Calculated properties

Calculations on ScIn2GaO6 (space group #146) with GGA-PBEsol yield a theoretical minimum direct energy gap of 2.683 eV.
With AM05, we obtain for ZnTe (space group F-43m) a theoretical minimum direct energy gap of 1.050 eV. Measurements on it find a band gap of 2.26 eV (298 K).
With GGA-PBEsol, we obtain for PbSe2O5 (space group #14) (ε = -1.5% along [010], all other strain components zero) a theoretical minimum direct energy gap of 2.968 eV.
Calculations on Zn2Ga3AlO8 (space group R-3m) (+0.75% biaxial strain in the (0001) plane) with GGA-PBEsol yield a theoretical minimum direct energy gap of 2.788 eV.
Calculations on Y2O2Se (space group #164) ([0001] axis strained uniaxially by -2%) with GGA-PBE yield a theoretical minimum direct energy gap of 2.603 eV.
Calculations on InAl3O6 (space group #146) (keeping the GaAl3O6 lattice) with vdW-DF yield a theoretical minimum direct energy gap of 3.865 eV.
With B3LYP, we obtain for MgZnTe2 (space group P-4m2) (on the lattice of CdZnTe2) a theoretical minimum direct energy gap of 2.834 eV.
Calculations on h-BN (space group #194) ([11-20] axis strained uniaxially by +2%) with HSE06@PBE yield a theoretical minimum direct energy gap of 4.787 eV. When BN (hexagonal (layered), P63/mmc) is measured, the smallest direct gap is 6.42 eV (film, 300 K, photocurrent excitation spectroscopy).
With GGA-PBEsol, we obtain for KSe3Cl (space group #160) a theoretical minimum direct energy gap of 0.963 eV.
Calculations on a two-dimensional crystal of Bi4Te3Se3 with PBEsol+D3 yield a theoretical minimum direct energy gap of 1.236 eV.
Calculations on rock-salt NaF (space group Fm-3m) (+2% biaxial strain in the (111) plane, other dimensions held) with PBE0@PBE yield a theoretical minimum direct energy gap of 8.781 eV. In experiments on unstrained NaF (Fm-3m), the band gap is 11.5 eV (approximate).
Calculations on GeSiO4 (space group #14) ([001] axis strained uniaxially by +2%) with HSE06@PBE yield a theoretical minimum direct energy gap of 4.468 eV.
With GLLB-SC, we obtain for SrTiO3 (space group #221) (keeping the SrHfO3 lattice) a theoretical minimum direct energy gap of 3.671 eV. As measured, unstrained SrTiO3 (cubic perovskite, Pm-3m) has a smallest direct gap of 3.75 eV.
Calculations on YAlN2 (space group #12) with GGA-PBEsol yield a theoretical minimum direct energy gap of 0.710 eV.
Calculations on YTaO4 (space group #115) with HSE06@PBE yield a theoretical minimum direct energy gap of 4.682 eV. In the lab, YTaO4 (C2/c) shows an optical gap of 5.0 eV (single crystal, absorption edge from Tauc plots of polarized transmittance).
Calculations on Ga4TeSeS2 (space group P3m1) (+1.5% biaxial strain in the (0001) plane) with DFT-LDA (remark: doubtful: the gap is so narrow that the bands may be crossed or inverted) yield a theoretical minimum direct energy gap of 0.103 eV.
With AM05, we obtain for Sr3ReH7 (space group P63/mmc) (-3% uniaxial strain along [0001]) a theoretical minimum direct energy gap of 1.108 eV.
With HSE06@PBE, we obtain for CdZnS2 (space group #46) a theoretical minimum direct energy gap of 2.394 eV.
With GGA-PBE, we obtain for InAlN2 (space group #156) a theoretical minimum direct energy gap of 0.879 eV. Experimentally, Al0.5In0.5N (alloy, wurtzite, P63mc) has an optical gap of 2.56 eV (film, sputtered on sapphire, degenerate n-type 10^20-10^21 cm-3, Burstein-Moss shifted).
Calculations on a two-dimensional crystal of Bi2SeTe2 (uniaxially strained in-plane by -2%, normal to a shortest lattice vector) with GGA-PBE yield a theoretical minimum direct energy gap of 1.158 eV.
With HSE03, we obtain for FeBr3 (space group #148) a theoretical minimum direct energy gap of 2.117 eV and a maximum atom-resolved spin moment of 4.027 μ_B. Measurements on it find an ordered moment of 4.9 μB (single crystal, for Fe, 4.8 K, single-crystal neutron diffraction).
Calculations on Mg2SbCl (space group #160) with PBE+D3(BJ) yield a theoretical minimum direct energy gap of 0.694 eV.
With PBE0@PBE, we obtain for WO3 (space group #63) ([001] axis strained uniaxially by +1.2%) a theoretical minimum direct energy gap of 3.553 eV. In experiments on unstrained WO3 (P21/c), the smallest direct gap is 3.5 eV (direct optical gap, photoelectrochemical).
With HSEsol, we obtain for ottemannite Sn2S3 a theoretical minimum direct energy gap of 1.136 eV.
With GGA-PBE, we obtain for 8H-SiC a theoretical minimum direct energy gap of 2.853 eV. Experimentally, SiC (3C, F-43m) has a smallest direct gap of 6.0 eV (298 K).
With r²SCAN, we obtain for stannite-type Cu2HgGeS4 ([110] axis strained uniaxially by +1.5%) a theoretical minimum direct energy gap of 0.247 eV. Measurements on unstrained Cu2HgGeS4 (high-temperature orthorhombic, Pmn21) find a band gap of 1.6 eV.
With HSE06@PBE, we obtain for Ag2TeO3 (space group #28) a theoretical minimum direct energy gap of 2.802 eV.
Calculations on InGa2P2As (space group P3m1) (at 2 GPa) with GGA-PBEsol yield a theoretical minimum direct energy gap of 0.311 eV.
With HSE06@PBE, we obtain for KInS2 (space group R-3m) (+1.5% biaxial strain in the (0001) plane) a theoretical minimum direct energy gap of 3.033 eV.
Calculations on YScInN3 (space group #156) ((10-10) in-plane biaxial strain of +1.6%, no out-of-plane cell relaxation) with PBE0 yield a theoretical minimum direct energy gap of 3.849 eV.
Calculations on γ-Ge3N4 (space group Fd-3m) (-1% biaxial strain in the (111) plane) with HSE06@PBE yield a theoretical minimum direct energy gap of 3.505 eV.
With PBE0, we obtain for KLaTi2O6 (space group #38) (keeping the KLaZr2O6 lattice) a theoretical minimum direct energy gap of 5.167 eV.